Simulation summary

Cs2TlTaSe4 (space group I-42m) was studied in DFT (PBEsol) (remark: without LO-TO splitting), where its highest zone-center phonon equals 274 cm-1. Within PET-MAD-S 1.6 (machine-learned potential), hexagonal VB2 ([0001]–[1-100] shear strain: +1.5%) (remark: without LO-TO splitting) is found to have a highest zone-center phonon of 898 cm-1. GaInNAs (space group Pmn2_1, #31) was studied in r2SCAN meta-GGA (remark: without LO-TO splitting), where its highest zone-center phonon equals 559 cm-1. Within PET-OMat-S (machine-learned potential), Lu2O2Te (space group P-3m1, #164) (-1% equibiaxial strain in (10-10)) (remark: without LO-TO splitting) is found to have a highest zone-center phonon of 466 cm-1. zinc-blende CdS (space group F-43m) was studied in DFT (PBEsol) (remark: without LO-TO splitting), where its highest zone-center phonon equals 232 cm-1. In experiments on CdS (F-43m), the highest zone-centre phonon is 246 cm⁻¹ (film, 4.1 nm, 100 K, in situ resonant Raman). Within r2SCAN meta-GGA, In3AlGeO8 (space group Cm, #8) (in the unit cell of AlGa3GeO8) (remark: without LO-TO splitting) is found to have a highest zone-center phonon of 909 cm-1. Al4SiC4 (space group P63mc) (+0.75% uniaxial strain along [11-20]) was studied in DFT (PBEsol) (remark: without LO-TO splitting), where its highest zone-center phonon equals 888 cm-1. Within HSE06+D3, GeF4 (space group I-43m, #217) (under an applied pressure of 4 GPa) (remark: without LO-TO splitting) is found to have a highest zone-center phonon of 766 cm-1. Within rVV10, I2Br (space group C2, #5) (uniaxial strain ε = +3% along [010]) (remark: without LO-TO splitting) is found to have a highest zone-center phonon of 158 cm-1. Ba3GeO5 (space group P-43m, #215) was studied in HSE06 hybrid DFT (remark: without LO-TO splitting), where its highest zone-center phonon equals 754 cm-1. Within rVV10, In2BiSbTe6 (space group Pm, #6) (-1.5% equibiaxial strain in (001)) (remark: without LO-TO splitting) is found to have a highest zone-center phonon of 148 cm-1. Within PET-OMat-S (machine-learned potential), CdCN2 (space group I-4m2, #119) (remark: without LO-TO splitting) is found to have a highest zone-center phonon of 2053 cm-1. Within r2SCAN meta-GGA, AlRu2Sc2 (space group Immm, #71) (+1.6% equibiaxial strain in (001)) (remark: without LO-TO splitting) is found to have a highest zone-center phonon of 343 cm-1. InGa3N4 (space group R3m) was studied in r2SCAN meta-GGA (remark: without LO-TO splitting), where its highest zone-center phonon equals 729 cm-1. TiNBr (space group R-3m, #166) (uniaxial strain ε = -1% along [11-20]) was studied in optB88-vdW (remark: without LO-TO splitting), where its highest zone-center phonon equals 612 cm-1. MgO2 (space group Pa-3, #205) (under biaxial strain of -4.5% in the (001) plane, other dimensions fixed) was studied in GAM (remark: without LO-TO splitting), where its highest zone-center phonon equals 912 cm-1.